Calculated properties

Compound	Space group	Case	Method	Remark	Result	measured
HgO3V	P-1, triclinic	(1-11)-oriented surface	r2SCAN+rVV10	-	surface formation energy 0.53 J m-2	-
CsFGeO	Pna21, orthorhombic	-	HSEsol	-	formation enthalpy -1.99 eV per atom	-
anti-K2NiF4-type Bi2Ca4O	-	-	r2SCAN+rVV10	-	volume per atom 26.1 Å³/atom	-
Cu2GaS3	Cc, monoclinic	-	r2SCAN meta-GGA	-	density 4.46 g/cm3; decomposition energy ΔEd (compound minus competing phases) -4 meV/atom; E_coh per atom 3.83 eV per atom; DOS at EF 0.50 per eV per atom	-
Sc2ZrS4	I4/mmm	-	r2SCAN meta-GGA	-	volume per atom 19.6 Å³/atom	-
Ti2BN	Cmcm	-	r2SCAN meta-GGA	-	density 4.98 g/cm3; E_coh per atom 6.53 eV per atom; DOS at EF 0.312 per eV per atom	-
alpha-GaO(OH)	Pnma	-	r2SCAN meta-GGA	-	volume per atom 8.2 Å³/atom	volume 8.21 Å³/atom (303 K, diffraction)
AgAl2Bi4N4Zr8	Pm, monoclinic	-	r2SCAN meta-GGA	-	volume per atom 19.5 Å³/atom	-
Al3CsIr6Pt2Sc7Te2	Pmmm, orthorhombic	-	r2SCAN, harmonic	-	r2SCAN wavenumber of the lowest Γ-point optical phonon (negative when imaginary) 36 cm^-1; r2SCAN frequency of the highest-lying Γ phonon before the LO-TO correction 389 cm^-1; r2SCAN frequency of the softest cell-doubling mode (imaginary shown as negative) 11 cm^-1; r²SCAN minimum phonon frequency (negative if imaginary, otherwise set to 0) 0 cm^-1; phonon cutoff frequency from r2SCAN 393 cm^-1; first moment of the normalized r2SCAN phonon density of states 175 cm^-1	-
Al2CrTe4	P-3m1, trigonal	-	r2SCAN+rVV10	the magnetic order is undecided	magnetic moment per atom 0.57 Bohr magnetons per atom	-
Ga6In9K2O24Tl	P-3m1, trigonal	-	r2SCAN meta-GGA	-	density 6.73 g/cm3; decomposition energy ΔEd (compound minus competing phases) 44 meV/atom; E_coh per atom 4.49 eV per atom	-
YMnWO6	Pna21	-	HSE06 hybrid DFT	-	computed min. direct gap 2.57 eV	-
Gd2IrO6	P2/c, monoclinic	-	r2SCAN meta-GGA	-	formation enthalpy -2.42 eV per atom	-
Sc6Hf8N15	I4/m	-	r2SCAN meta-GGA	-	formation enthalpy -2.04 eV per atom	-
Ba2CoSi	R3m, rhombohedral	-	r2SCAN meta-GGA	-	maximum local moment m_max 1.67 μB; μ_0M_s 0.00 T; magnitude of the spin polarisation P at the Fermi energy 0.00 %; min(E_non-FM) − EFM -49 meV per magnetic atom	-
LaO4SrY	Pnma, orthorhombic	-	r2SCAN meta-GGA	-	bulk modulus B0 106 GPa	-
AlO12Sr4Ti3	Im-3m, cubic	-	r2SCAN meta-GGA	-	G-modulus 115 GPa; Young's modulus E 285 GPa	-
CaMg4N4O5Sr6	R-3m, rhombohedral	-	r2SCAN meta-GGA	-	density 4.30 g/cm3; E_coh per atom 4.60 eV per atom	-
Ga7Te10	R32, rhombohedral	-	r2SCAN+rVV10	-	Wulff shape elongation 1.78; Wulff shape flatness 1; fraction of the Wulff shape covered by the predominant {hkl} family 70 %; ⟨γ⟩_Wulff 0.38 J m-2; formation energy at a particle size of 5 nm -0.287 eV per atom; degree of sphericity of the equilibrium crystal habit 0.88	-
AsO2	Pnma, orthorhombic	-	r2SCAN+rVV10	-	magnetic moment per atom 0.00 Bohr magnetons per atom	-
Hf18N22Si11	P-62m, hexagonal	-	r2SCAN meta-GGA	-	G-modulus 98 GPa; Young's modulus E 249 GPa	-
Bi2GaO9VZr	Cm, monoclinic	-	r2SCAN+rVV10	-	volume per atom 13.0 Å³/atom	-
F4InO2Sb	P21/c, monoclinic	-	r2SCAN+rVV10	-	volume per atom 12.8 Å³/atom	-
VBe3	P63/mmc	-	r2SCAN meta-GGA	-	magnetic moment per atom 0.00 Bohr magnetons per atom	-